How well do first-principles methods describe Bi4(Te2O10)(IO3)2Cl2 (Cc)?

Volume. Calculations give 16.55 Å³/atom with r²SCAN. Experiment gives 16.33 Å³/atom (293 K, diffraction).